Calculated properties

Q: What does rSCAN give for tetragonal Li₂SrGeS₄ (space group I4̄2m, no. 121)?
A: The theoretical band gap is 2.54 eV.
Measurements on it find a band gap of 3.75 eV (powder, optical absorption edge).

Q: What does AM05 give for tetragonal Ir₂InAl (space group P4/mmm, no. 123)?
A: The volume is 14.9 Å³/atom.

Q: What does HSE06 give for rhombohedral Cr₄Te₃Se₅ (space group R3, no. 146) (remark: doubtful)?
A: The energy of formation is -0.50 eV/atom.

Task: estimate the PBEsol result for Mg2NiO3 (space group Immm) (-0.5% uniaxial strain along [100]).
Answer: theoretical band gap 1.36 eV

Q: What does LDA give for TiVInC (space group P-6m2)?
A: The density of states within about 0.2 eV of the Fermi level is 0.651 states/eV per atom.

Q: What does PBEsol give for rhombohedral Ag₃NbS₃Se (space group R3m, no. 160)?
A: The long-wavelength refractive index (mean over directions) is 2.357.

Task: estimate the PBEsol result for Au2ZrAl (space group P4/mmm).
Answer: Drude plasma energy (mean over directions) 6.393 eV, Drude plasma energy (in the basal plane) 7.118 eV, Drude plasma energy (along c) 4.611 eV, resistivity times mean free path, ρλ (mean over directions) 8.716 10⁻¹⁶ Ω m², resistivity times mean free path, ρλ (in the basal plane) 6.991 10⁻¹⁶ Ω m² and resistivity times mean free path, ρλ (along c) 17.21 10⁻¹⁶ Ω m²

Task: estimate the LDA result for hexagonal TiC (space group P6̄m2, no. 187).
Answer: density of states within about 0.2 eV of the Fermi level 0.218 states/eV per atom and mean Fermi velocity 2.599 10⁵ m/s

Q: What does PBEsol give for Ga4SiO8 (space group C2/m) (+4.5% biaxial strain in the (001) plane)?
A: The theoretical band gap is 1.95 eV.

Task: estimate the r2SCAN result for rhombohedral Cd₂Zn₂SeTe₃ (space group R3m, no. 160).
Answer: hole mass (harmonic mean over directions) 0.243 m_e

Q: What does r2SCAN give for cubic Mn₂CoSn (space group F4̄3m, no. 216) (-2.4% uniaxial strain parallel to [111])?
A: The lowest optical phonon at the zone centre (negative if imaginary) is 138.8 cm⁻¹.

Q: What does HSE06 give for monoclinic Na₂CaSnSTe₃ (space group Cm, no. 8)?
A: The volume is 37.5 Å³/atom.

Q: What does r²SCAN+D4 give for Ba2Bi2O5 (space group P21/c)?
A: The volume is 18.6 Å³/atom.

Task: estimate the LAK result for tetragonal Mg₃Cd₂ZnTe₆ (space group P4̄m2, no. 115).
Answer: theoretical band gap 2.20 eV

Q: What does LDA give for Ti2WZn (space group Fm-3m)?
A: The theoretical band gap is 0.00 eV.

Q: What does r2SCAN give for AlIn3P3Sb (space group Pm) (+2.4% uniaxial strain along [100], other dimensions held)?
A: The mean distance to the nearest neighbour is 2.528 Å, the shortest distance from In to its first shell of neighbours is 2.576 Å and the longest distance from In to its first shell of neighbours is 2.811 Å.

Q: What does PBE0 give for monoclinic InGaAl₂P₄ (space group Cm, no. 8)?
A: The theoretical band gap is 2.90 eV.

Task: estimate the PET-OMat-S (machine-learned potential) result for cubic Hf₂RuPd (space group Fm3̄m, no. 225).
Answer: energy of formation -0.66 eV/atom

Q: What does mBEEF give for cubic Sr₂CdTeO₆ (space group Fm3̄m, no. 225)?
A: The volume is 14.1 Å³/atom.

Q: What does rMS-RPBEl give for V2Mo2SSe7 (space group P3m1) (remark: doubtful: it includes the strain energy of another functional's geometry)?
A: The energy of formation is -0.64 eV/atom.

Q: What does WC give for spinel Mg₂GeO₄ (6 GPa)?
A: The volume is 9.8 Å³/atom.
As measured, Mg2GeO4 (Fd-3m) at ambient pressure has a volume of 10.01 Å³/atom (diffraction).

Task: estimate the PBEsol result for CaZnSi2N4 (space group I-4).
Answer: theoretical smallest direct gap 3.113 eV

Q: What does r2SCAN give for trigonal Be₃CdZn₂Se₆ (space group P3m1, no. 156)?
A: The lowest optical phonon at the zone centre (negative if imaginary) is 30.05 cm⁻¹, the mean lattice thermal conductivity at 300 K is 7.835 W/(m K), the lattice thermal conductivity across the c axis at 300 K is 10.07 W/(m K) and the mean lattice thermal conductivity at 300 K with a single isotope of each element is 8.307 W/(m K).

Q: What does r²SCAN+SOC give for MoB3 (space group R-3m)?
A: The volume is 9.1 Å³/atom.